Simulation summary

| Formula | Space group | Case | Functional | Remark | Result | measured |
|---|---|---|---|---|---|---|
| InGaAl2N4 | R3m, rhombohedral | - | PBEsol | - | density 5.141 g/cm³; mean distance to the nearest neighbour 1.925 Å; lattice constant a 3.217 Å; lattice constant c 31.84 Å; mean distance from the N site to its 4 nearest neighbours 1.980 Å | - |
| TiVSi2 | Pmc2_1, orthorhombic | - | r2SCAN | - | electron-phonon coupling constant λ 0.424; electrons' mean free path at 300 K 3.350 nm | - |
| rock-salt NaCl | Fm-3m | - | rSCAN | - | volume 22 Å³/atom | volume = 22.42 Å³/atom (295 K, diffraction) |
| TeSe3O12 | P2, monoclinic | - | PBEsol | doubtful | mean electronic relative permittivity 5.052; long-wavelength refractive index (mean over directions) 2.248 | - |
| RbCd5 | P6/mmm, hexagonal | keeping the RbAu5 lattice | r2SCAN+SOC | - | density of states within about 0.2 eV of the Fermi level 0.428 states/eV per atom | - |
| stannite-type Cu2CoSnSe4 | - | - | PBEsol+SOC | - | net magnetic moment 0.0 μB/atom | - |
| Pb4Se3Te | R-3m | - | PET-MAD-S 1.6 (machine-learned potential) | - | formation energy -0.6 eV/atom | - |
| La2Rh4NiPdB2 | I4/mmm, tetragonal | uniaxial strain ε = +3% along [001] | HSE06 | - | density of states within about 0.2 eV of the Fermi level 0.134 states/eV per atom; energy relative to the unstrained cell 8.772 meV/atom; uniaxial stress, positive in tension 6.158 GPa | - |
| Y2Zn6Mg | P-3m1 | - | BEEF-vdW | doubtful: it includes the strain energy of another functional's geometry | formation energy -0.3 eV/atom | - |
| In2Ga2AsSbP2 | Pm, monoclinic | - | PET-OMat-S (machine-learned potential) | - | volume 27 Å³/atom | - |
| SrNiBr6 | R-3m, rhombohedral | - | PBEsol | - | formation energy -1.0 eV/atom | - |
| LaSc2In2N5 | C2/m, monoclinic | - | r2SCAN | - | bulk modulus 160 GPa | - |
| PtAlSi | P4/nmm | - | r2SCAN | - | density of states within about 0.2 eV of the Fermi level 0.315 states/eV per atom; Drude plasma energy (mean over directions) 6.780 eV; Drude plasma energy (in the basal plane) 7.267 eV; Drude plasma energy (along c) 5.681 eV; resistivity times mean free path, ρλ (mean over directions) 11.16 10⁻¹⁶ Ω m²; resistivity times mean free path, ρλ (in the basal plane) 9.740 10⁻¹⁶ Ω m² | - |
| PdTe2 | P-3m1, trigonal | uniaxial strain ε = -1% along [11-20] | HSE06 | - | density of states within about 0.2 eV of the Fermi level 0.378 states/eV per atom; mean Fermi velocity 7.127 10⁵ m/s; energy relative to the unstrained cell 0.753 meV/atom; uniaxial stress, positive in tension -0.933 GPa | - |
| Cs2InAs | Amm2, orthorhombic | - | HSE06 | - | calculated smallest direct gap 0.681 eV | - |
| InCu2Sn4 | R-3m | +2% biaxial strain in the (11-20) plane | HSE06 | - | volume 24 Å³/atom | - |
| chalcopyrite ZnSnSb2 | - | +3.6% biaxial (001) strain at constant perpendicular cell length | PBEsol | - | lowest optical phonon at the zone centre (negative if imaginary) 49.36 cm⁻¹ | - |
| HfAuZnIn | F-43m, cubic | - | PBEsol | - | Drude plasma energy (mean over directions) 3.501 eV; resistivity times mean free path, ρλ (mean over directions) 23.99 10⁻¹⁶ Ω m²; Poisson's ratio (Hill average) 0.402; longitudinal speed of sound in a polycrystal 3.524 km/s; transverse speed of sound in a polycrystal 1.427 km/s; elastic Debye temperature 182.7 K | - |
| Ba3Mg2Zn | P4/mmm, tetragonal | - | PBEsol | - | resistivity times mean free path, ρλ (in the basal plane) 16.42 10⁻¹⁶ Ω m²; resistivity times mean free path, ρλ (along c) 19.67 10⁻¹⁶ Ω m²; Poisson's ratio (Hill average) 0.232; longitudinal speed of sound in a polycrystal 3.020 km/s; transverse speed of sound in a polycrystal 1.784 km/s; elastic Debye temperature 177.3 K | - |
| MgZn5Te6 | P3m1, trigonal | (10-10) plane strained biaxially by -0.8% | HSE06 | - | calculated smallest direct gap 2.279 eV | - |
| CaTaN2 | R-3m | - | PBEsol | - | elastic constant C13 113.6 GPa; elastic constant C33 401.5 GPa; elastic constant C44 155.8 GPa; Drude plasma energy (mean over directions) 5.444 eV; Drude plasma energy (in the basal plane) 5.994 eV; Drude plasma energy (along c) 4.132 eV | - |
| Ni3Pd | I4/mmm | - | PBEsol | - | density of states within about 0.2 eV of the Fermi level 1.635 states/eV per atom; mean Fermi velocity 2.459 10⁵ m/s; spin polarisation near the Fermi level -78.23 %; shear modulus (Hill average) 90.26 GPa; Young's modulus (Hill average) 238.0 GPa; elastic constant C11 290.2 GPa | - |
| L10 MnPd | P4/mmm | - | OFR2 | not the ground state | density of states within about 0.2 eV of the Fermi level 0.345 states/eV per atom; spin polarisation near the Fermi level -29.63 %; largest spin moment on one atom 4.012 μB | MnPd (CuAuI type, P4/mmm): ordered moment = 4.4 μB (for Mn, 298 K, neutron diffraction) |
| Zr4In3 | P6/mmm, hexagonal | - | PBEsol | - | volume 22 Å³/atom | - |